According to HSE06, CsLaSSe (R3m) has a computed band gap of 3.08 eV.
At the PET-MAD-S 1.6 (machine-learned potential) level, calcium gallate (Fd-3m) shows a volume of 11.7 Å³ per atom. Experiment gives CaGa2O4 (P21/c) a volume of 13.29 Å³/atom (diffraction).
According to DD-RSH-CAM, molybdenum trioxide (P6_3) has a computed smallest direct gap of 4.601 eV. Experimentally, MoO3 (orthorhombic alpha-MoO3, Pnma) has a smallest direct gap of 3.2 eV (nanostructure, diffuse reflectance spectroscopy).
According to LDA, YHBrI (R3m) has a volume of 22.6 Å³ per atom.
At the PET-OMat-S (machine-learned potential) level, Pb4SnSe3Te2 (R3m) shows a formation energy of -0.47 eV per atom.
At the HSE06 level, scheelite-type YVO4 (I41/a) (+2% uniaxial strain along [001], other dimensions held) shows a computed smallest direct gap of 4.404 eV. Experiment gives unstrained YVO4 (zircon, I41/amd) a band gap of 3.8 eV (single crystal, optical absorption and reflectance).
At the HISS+SOC level, Au2Bi2O2SSe (P4mm) shows a computed smallest direct gap of 1.339 eV.
At the r²SCAN level, CdZn2STe2 (I-4m2) (+1.5% uniaxial strain along [001]) shows a lowest optical phonon at the zone centre (negative if imaginary) of 39.42 cm⁻¹.